First-principles data

Formula & Symmetry & Case & Method & Remark & Result & experiment \\
\hline
NbMo2Mn2C & P41212 & double counting: fixed, bands: r2scan, kelvin: 600 & r2SCAN+DMFT at 600 K with a fixed double counting & - & relative DMFT spectral weight of the magnetic ions at the poorer gap edge (taken as 0 for no gap or a gap set by a wide band) 0.00 % & - \\
monoclinic Sc$_2$CoSrS$_6$ & Cm, No. 8 & - & DFT-r2SCAN & the magnetic order is undecided & largest atom-resolved magnetic moment 1.12 μB; spontaneous magnetization 0.01 T; magnitude of the spin polarization at the Fermi level 94 %; E(lowest non-FM order) − E(FM) 0.0 meV per magnetic atom & - \\
orthorhombic CuSiO$_3$ & Pnma, No. 62 & start: r²SCAN & G₀W₀@r2SCAN & - & fundamental gap from single-shot GW on top of r²SCAN 3.31 eV; smallest direct QP gap between same-spin bands from single-shot GW on r2SCAN 3.60 eV; energy separation between spin-up and spin-down conduction band edges from one-shot GW on r2SCAN 0.00 eV; exchange splitting of the valence band maximum from G₀W₀ on top of r²SCAN 0.00 eV & CuSiO3 (dehydrated dioptase, R-3): band gap 3.52 eV (powder, 300 K, UV-VIS reflectance) \\
tetragonal NiSb$_2$Te$_5$ & I4/mmm, No. 139 & - & r2SCAN+rVV10 & - & theoretical density 7.16 g/cm^3; signed distance to the hull of all other phases (positive above) 224 meV per atom; E$_{coh}$ 2.83 eV per atom; N(E$_F$) 0.51 per eV per atom & - \\
rhombohedral TiAl$_3$Li$_2$Cs$_3$F$_{18}$ & R3m, No. 160 & start: r²SCAN & GW (G₀W₀@r2SCAN) & - & theoretical VBM–CBM gap 9.98 eV & - \\
BaWSe4 & Pnma & (101) surface & r2SCAN+rVV10 & perhaps lowered by a distortion & surface formation energy 0.28 J/m2 & - \\
orthorhombic SnBaLi$_2$ & Pmmn, No. 59 & start: HSE06 & G₀W₀@HSE06 with spin-orbit coupling & - & classification margin from one-shot GW 0.74 eV; E$_{inv}$ (G0W0, negative for inverted bands) 0.74 eV; lasting inversion energy from one-shot GW 0.74 eV & - \\
As3F & P-3 & - & DFT-HSE06 & - & theoretical minimum direct energy gap 1.45 eV & - \\
tetragonal AlCrV & I4mm, No. 107 & (105) surface plane & DFT-r2SCAN & may be polar & surface formation energy 2.40 J/m2 & - \\
Cr2O3 & Ia-3 & - & r2SCAN+U & - & largest atom-resolved magnetic moment 2.49 μB; spontaneous magnetization 1.39 T; E(lowest non-FM order) − E(FM) 4.9 meV per magnetic atom & Cr2O3 (corundum, R-3c): ordered moment 2.76 μB (for Cr, extrapolated to 0 K) \\
monoclinic RuAu$_2$O$_6$ & C2/m, No. 12 & - & DFT-r2SCAN & - & E$_f$ -0.38 eV per atom & - \\
Fe2Se3 & Imm2 & - & DFT-r2SCAN & - & magnetic moment 0.00 Bohr magnetons per atom & - \\
rhombohedral Hf$_3$In$_4$O$_{12}$ & R3, No. 146 & - & DFT-r2SCAN & - & r2SCAN electronic dielectric constant 4.41 & - \\
monoclinic BaSi$_2$ & P2$_1$/m, No. 11 & - & LAK & - & E$_f$ -0.29 eV per atom & BaSi2 (Pnma): formation enthalpy -140 kJ/mol (powder, Knudsen effusion vapour pressures) \\
C15 Laves phase Ir$_2$Ce & - & compare: elements & DFT-PBEsol & - & volume calculated with the PBEsol functional 17.77 Å3/atom; E$_f$ (PBEsol) -0.723 eV per atom; largest atomic magnetic moment calculated with the PBEsol functional 0.00 μB & - \\
orthorhombic Nb$_7$O$_8$ & Cmmm, No. 65 & element: Li & DFT-r2SCAN & - & average binding energy of interstitial Li 1.02 eV; average open-circuit voltage (OCV) for Li insertion 1.02 V; volume expansion upon Li insertion 3.0 %; energy above the convex hull of competing phases when fully loaded with lithium 93 meV per atom & - \\
Sr2IrSiSe6 & Cmmm & - & DFT-r2SCAN & - & E$_f$ -0.93 eV per atom & - \\
trigonal RuCaBa$_2$Sb$_3$ & P3m1, No. 156 & - & DFT-r2SCAN & - & theoretical density 5.22 g/cm^3; signed distance to the hull of all other phases (positive above) 122 meV per atom; E$_{coh}$ 3.78 eV per atom; N(E$_F$) 0.22 per eV per atom & - \\
cubic In$_3$MnBa & Pm$\bar{3}$m, No. 221 & - & PBEsol+DMFT at 600 K with a fixed double counting, paramagnetic & - & E$_g$ (DMFT, paramagnetic) 0.0 eV; equal-time local moment from DMFT 2.93 μB; long-time local moment from DMFT 2.49 μB & - \\
monoclinic SnCr$_3$La & P2$_1$/m, No. 11 & - & DFT-r2SCAN & - & volume 21.1 Å3/atom & - \\
tetragonal Fe$_2$MnCr$_4$ & I4/mmm, No. 139 & - & DFT-r2SCAN & - & K$_0$ 96 GPa & - \\
orthorhombic InZnGeN$_3$ & Pna2$_1$, No. 33 & - & DFT-r2SCAN & - & E$_f$ -0.22 eV per atom & - \\
tetragonal Cr$_6$Ta$_2$Ti & I4$_1$/amd, No. 141 & - & DFT-r2SCAN & - & magnetic moment 0.00 Bohr magnetons per atom & - \\
orthorhombic TiCuBiO$_4$ & Cmme, No. 67 & - & r2SCAN+rVV10 & - & theoretical density 7.02 g/cm^3; E$_{coh}$ 5.26 eV per atom & - \\
cubic RhTlO$_3$ & Fd$\bar{3}$m, No. 227 & - & DFT-r2SCAN & - & volume 12.9 Å3/atom & - \\
monoclinic Mn$_2$HfCN$_4$ & P2/c, No. 13 & - & DFT-r2SCAN & - & E$_f$ -0.79 eV per atom & - \\
triclinic RbInGeCl6 & P-1 & - & the learned potential PET-MAD, at its own relaxed structure and not DFT's & - & MLIP-relaxed volume 31.29 Å3/atom; E$_f$ (MLIP energies, MLIP-relaxed geometries) -1.442 eV per atom; MLIP energy above competing phases (MLIP-relaxed structures) 21 meV per atom & - \\
Cu2Ru2O5 & P1 & - & DFT-r2SCAN & - & volume 11.1 Å3/atom & - \\
triclinic CuFeO$_3$H$_2$F & P1, No. 1 & - & r2SCAN+U+rVV10 & - & theoretical minimum direct energy gap 2.22 eV & - \\
monoclinic ScMnMg$_3$N$_4$ & Cm, No. 8 & - & DFT-HSE06 & - & E$_f$ -0.89 eV per atom & - \\
tetragonal SnTiFeO$_6$ & P$\bar{4}$2$_1$m, No. 113 & - & r2SCAN+U+rVV10 & - & E$_f$ -2.17 eV per atom & - \\
hexagonal FeNbGe & P$\bar{6}$2m, No. 189 & - & DFT-r2SCAN & - & volume 14.7 Å3/atom & - \\